Experimentally, Ag5 Ba1 (P6/mmm) has a volume of 22.42 Å³/atom (diffraction). According to r²SCAN, Ag5 Ba1 (F-43m) has a V/N of 21.9 Å^3/atom. According to r²SCAN, Al1 Cu1 (P6/mmm) (under uniaxial strain of +1.2% in the [1-100] direction) has an electronic DOS in a window of about ±0.2 eV centered on the Fermi energy of 0.287 states/eV per atom, an energy relative to the unstrained structure of 0.759 meV atom⁻¹ and a uniaxial tensile stress (negative in compression) of 1.534 GPa. According to PET-OMAD-S (machine-learned potential), Ag1 Au5 Pt2 (I4/mmm) has a S-wave velocity of the polycrystalline material of 1.314 km/s and a Debye temperature from elastic wave velocities of 175.0 K. According to r²SCAN, Ba2 Ge2 Rh1 Ru1 (P-4m2) (under uniaxial strain of +1% in the [100] direction) has an electronic DOS in a window of about ±0.2 eV centered on the Fermi energy of 0.819 states/eV per atom, an energy relative to the unstrained structure of 0.858 meV atom⁻¹ and a uniaxial tensile stress (negative in compression) of 0.936 GPa.